Calculated properties

[DFT-HSE06] (001)-oriented Ca2WO5 surface in C2, 21.5 Å thick film: average distance from each atom to its closest neighbor = 1.951 angstrom, separation of the film's two opposite outermost atomic planes = 19.40 angstrom, shortest interatomic distance = 1.776 angstrom
[DFT-r2SCAN] Rh5CuAl4 in P4/mmm, neutral Al antisite on the Cu site, calculated in a cell of 40 atoms: average outward displacement of the defect's nearest neighbors = 0.000 angstrom, maximum atomic displacement in the host lattice = 0.034 angstrom
[DFT-PBEsol] (100)-oriented IrBiS surface in Pca2_1, 6.1 Å thick film: specific surface energy = 0.97 J/m²
[HSE06+D3(BJ)] Nb2VS6 in P-31m: net magnetization = 0.25 Bohr magnetons per atom
[DFT-PBEsol] (100)-oriented alpha-TiPd surface, 11.3 Å thick film: near-Fermi-level density of states (DOS, window half-width ≈ 0.2 eV) = 1.388 states/eV per atom
[HISS] (100)-oriented Li2EuGeS4 surface in I-42m, 13.0 Å thick film: ionization potential (IP) = 6.54 eV
[MACE-MPA-0 (machine-learned potential)] MnPtSe4 in C2/m, 2D form, 1 ML (remark: not the ground state; doubtful: it includes the strain energy of another functional's geometry): formation energy = -0.39 eV per atom
[DFT-r2SCAN] (001)-oriented Y3AlSe2 surface in Immm, 12.7 Å thick film: average distance from each atom to its closest neighbor = 2.874 angstrom, separation of the film's two opposite outermost atomic planes = 10.80 angstrom, shortest interatomic distance = 2.845 angstrom
[DFT-r2SCAN] (10-10)-oriented VCu2 surface in P6/mmm, 7.2 Å thick film: WF = 5.06 eV
[MACE-MPA-0 (machine-learned potential)] Ca2CdBi2 in Cmc2_1: mean atomic volume = 31.2 Å³/atom
[DFT-HSE06] AgNCO in R-3, substitutional Cd on the Ag site, doped with 8.33% cadmium: calculated maximum gap around the Fermi energy = 1.855 eV, calculated energy gap between occupied and unoccupied states = 1.018 eV, net spin magnetic moment per cell = 1 μB, largest on-site spin moment = 0.205 μB
[HSEsol] BaCaRh6Ge4 in P6/mmm: mean atomic volume = 17.1 Å³/atom
[DFT-PBEsol] Zn2InAl3O8 in R-3m, neutral missing O atom (next to 3 Al and 1 Zn), 28-atom cell, μ_i = μ_i(pure element): formation enthalpy = 5.99 eV
[PET-OMAD-S (machine-learned potential)] magnesium ditelluride in Pnnm: mean atomic volume = 29.5 Å³/atom; vs experiment: MgTe2 (Pa-3): volume 28.89 Å³/atom (diffraction)
[DFT (LDA)] stannite-type copper zinc tin selenide, substitutional Si on the Se site, site fraction 1/16 (remark: doubtful: it includes the strain energy of another functional's geometry): substitution energy = 2.06 eV
[DFT-PBEsol] Mo2CoNi2Si4 in P-3m1: lowest optical phonon frequency at Γ (imaginary shown as negative) = 79.49 cm-1
[optB88-vdW] (11-20)-oriented KScSe2 surface in R3m, 9.8 Å thick film: CBM depth below vacuum = 3.07 eV
[r2SCAN+SOC] (100)-oriented HfZrBi surface in Pnma, 11.2 Å thick film: WF = 3.18 eV
[WC] Mg2CdHg4Te7 in Cm, neutral missing Hg atom (site 1 of 4), 42-atom cell, μ_i = μ_i(pure element) (remark: doubtful: it includes the strain energy of another functional's geometry): formation enthalpy = 2.27 eV
[DFT-HSE06] Mn2Fe2Co2SnSi in P-4m2: near-Fermi-level density of states (DOS, window half-width ≈ 0.4 eV) = 0.324 states/eV per atom, spin polarization near E_F = -44.59 %, largest on-site spin moment = 4.023 μB
[DFT-HSE06] SnPb5S3Te2Se in Cm: energy at which optical absorption first reaches 10 per micrometre = 1.677 eV, optical reflectance for 589 nm light = 49.79 %, RI at 589 nm = 5.454, optical extinction coefficient at a wavelength of 589 nm = 1.340, RI at 193 nm = 0.952, optical extinction coefficient at a wavelength of 193 nm = 1.656
[DFT-HSE06] IrFe4Ru4 in I4/mmm (remark: doubtful: it includes the strain energy of another functional's geometry): formation energy = 0.16 eV per atom
[DFT-HSE06] MgTi2C in R3m, (11-20) surface, 7.7 Å film (remark: doubtful: it includes the strain energy of another functional's geometry): specific surface energy = 2.17 J/m²
[DFT-HSE06] Cs2BiF6 in Fm-3m, (111) surface, 5.4 Å film: calculated E_g = 0.00 eV
[PBEsol+D3] Al3N2P in Cm, neutral missing N atom (site 1 of 4), calculated in a cell of 36 atoms (remark: doubtful): net spin magnetic moment per cell = 0.075 μB, largest on-site spin moment = 0.013 μB
[rev-vdW-DF2] MgSn7O8 in Amm2, 2D form, 2-layer slab: calculated E_g = 1.56 eV
[DFT-r2SCAN] MgCd3Hg4Te8 in Pm, substitutional Zn on the Hg site (site 1 of 4), site fraction 1/8: cell length a = 7.971 angstrom, unit-cell parameter b = 4.611 angstrom, lattice parameter c = 15.13 angstrom, average bond length at the dopant site (4 nearest neighbors) = 2.688 angstrom, ΔV_atom/V_atom = -1.349 %
[DFT-PBEsol] CaPdO3 in P6_322, neutral missing Pd atom, 30-atom cell, μ_i = μ_i(pure element) (remark: doubtful): formation enthalpy = 5.04 eV
[HISS] Cd6HgS3Te4 in R3m: calculated maximum gap around the Fermi energy = 0.744 eV, calculated energy gap between occupied and unoccupied states = 0.744 eV
[DFT (LDA)] Mg5YPt in Cmcm, Cu substituting for Mg (10-fold site), 1 in 30: near-Fermi-level density of states (DOS, window half-width ≈ 0.4 eV) = 0.481 states/eV per atom
[optPBE-vdW] (100)-oriented BaPt4Si4 surface in I4/m, 8.4 Å thick film: calculated E_g = 0.00 eV
[DFT-HSE06] (11-20)-oriented BaSr2Ca4 surface in P3m1, 10.0 Å thick film: WF = 2.62 eV